Simulation summary

DFT (PBEsol) predicts that Al4CoRh2Ru(110) surface (P4mm, No. 99) (film thickness 6.2 Å) has an average nearest-neighbor distance of 2.499 angstrom, a distance between the top and bottom atomic planes of the slab of 4.273 angstrom and a shortest nearest-neighbor distance of 2.378 angstrom.
HSE06 hybrid DFT gives the (10-10) surface of 4H-SiC (P63mc) (10.7 Å film, hydrogen-capped) a calculated minimum direct band gap of 3.576 eV. Measurements on bulk SiC (cubic, F-43m) find a smallest direct gap of 6.0 eV (300 K).
DFT (PBE) gives ordered In0.5Sc0.5N (Pmmn, No. 59) (remark: doubtful) a directionally averaged hole effective mass (harmonic mean) of 0.598 m_0.
DFT (PBE) gives the (11-20) surface of MoP (P-6m2) (4.9 Å film) a WF of 4.74 eV.
DFT-LDA gives the (10-11) surface of BaMg2Sb2 (P-3m1) (11.2 Å film) (remark: doubtful: it includes the strain energy of another functional's geometry) a surface energy σ of 0.83 J m-2.
DFT (PBEsol) gives a neutral O vacancy (site 4 of 5) in Y2GeSiO7 (Cm) (33-atom cell, from the pure elements) an E_f of 4.08 eV.
DFT (PBE) gives a neutral Hf monovacancy (VHf) (site 1 of 2) in ordered Hf0.75Zr0.25O2 (I-42m, No. 121) (simulation box of 24 atoms) an average outward breathing displacement of the defect's nearest neighbours of 0.552 angstrom and a largest displacement magnitude among host-lattice atoms of 1.298 angstrom.
DFT (PBEsol) gives LaAlGe (I41md) an average volume per atom of 23.0 Å^3/atom. Measurements on it find a volume of 23.23 Å³/atom (diffraction).
DFT (PBEsol) predicts that a neutral Zn monovacancy (VZn) in ordered Mg0.5Zn0.5O (P3m1, No. 156) (36-site supercell, all Δμ = 0 relative to the elemental phases) has an E_f of 5.77 eV.
r²SCAN+D3(BJ) predicts that Zr-site Ta (TaZr) in MoZrS4 (R3m, No. 160) (1 out of 4) has a cell length a of 3.334 angstrom, a unit-cell parameter c of 36.49 angstrom, a mean distance between the dopant and its 6 nearest neighbours of 2.446 angstrom and a change in average atomic volume of -1.788 %.
DFT (PBEsol) predicts that Hf2ZrS6 (C2/m) (remark: doubtful: it includes the strain energy of another functional's geometry) has a ΔH_f of -1.60 eV per atom.
DFT (PBEsol) predicts that rutile germanium dioxide(101) surface (film thickness 9.6 Å) (remark: doubtful: it includes the strain energy of another functional's geometry) has a surface energy σ of 1.61 J m-2.